Calculated properties

crystal; space group; case; functional; remark; calculated band gap [eV]; observed
B₆As₅Sb; Cm, monoclinic; -; CAM-B3LYP; -; 4.47; -
CdZnPbO₄; P2/m, monoclinic; on the lattice of CdZnSnO4; DFT (r2SCAN); -; 0.57; -
cubic Ba2BiTaO6; Fm-3m; -; HSE06@PBE; -; 3.79; Ba2BiTaO6 (R-3): band gap 3.2 eV (film, 40 nm, optical absorption)
Sr₂In₂S₅; Ima2, orthorhombic; -; hybrid DFT (HSE06); -; 1.38; -
Fe₃Si₂; R3̄m, rhombohedral; -0.75% biaxial strain in the (0001) plane; DFT (r2SCAN); -; 0.00; -
Na₃ScCl₆; R3, rhombohedral; on the lattice of Na3LuCl6; PBEsol+SOC; -; 4.13; -
CdZn₅Se₄Te₂; P31m, trigonal; +1.6% biaxial strain in the (0001) plane, other dimensions held; PBEsol0; -; 2.24; -
ZrTi₃O₈; Cm, monoclinic; -; TASK; -; 3.74; -
SnCd₂ZnSe₄; P1, triclinic; -; SCAN; -; 0.94; -
SiSe2; C2221; -; hybrid DFT (HSE06); -; 2.86; SiSe2 (phase not stated): band gap 2.4 eV
Hf3VMoC5; Cm; -; hybrid DFT (HSE06); -; 0.00; -
C₂H₆Br₂SSe; P2₁/c, monoclinic; -; rev-vdW-DF2; -; 2.21; -
Al₄B₃P₃As₄; R3m, rhombohedral; -; r2SCAN0; -; 2.13; -
copper selenophosphate (Cu₃PSe₄); I4̄2m, tetragonal; -; DFT-LDA; -; 0.00; Cu3PSe4 (Pmn21): optical gap 1.4 eV (at room temperature, by diffuse reflectance, on a powder)
Bi4Sb3Se; Pm; -; hybrid DFT (HSE06); doubtful: it relaxed to a cell whose proportions differ from the given one's by over 8%; 0.00; -
Ag₄Al₃GaTe₈; Cm, monoclinic; -1.5% uniaxial strain along [001]; DFT (r2SCAN); -; 0.00; -
lanthanum lutetium oxide (LaLuO₃); P2/c, monoclinic; -; DFT (PBEsol); -; 3.72; LaLuO3 (Pnma): optical gap 5.6 eV (at an unstated temperature, on a single crystal)
RbPbRhF₆; F4̄3m, cubic; at 4 GPa; GLLB-SC; -; 4.03; -
Ba₃Mg₄Zn₂Sb₆; P31m, trigonal; -2.4% uniaxial strain along [11-20]; M06-SX; -; 0.92; -
YRh₂P₂; P4/nmm, tetragonal; +2% uniaxial strain along [001]; DFT (r2SCAN); -; 0.00; -
K4Ag3AuZr2S8; C2; +0.8% uniaxial strain along [001]; DFT (r2SCAN); -; 2.04; -
Sn2GeSi; P-6m2; -; hybrid DFT (HSE06); -; 0.43; -
ZrPd; P4/nmm, tetragonal; on the lattice of NbPd; hybrid DFT (HSE06); -; 0.00; -
LuSeO₃F; P1̄, triclinic; -1.5% biaxial strain in the (001) plane; PBE0; -; 6.52; -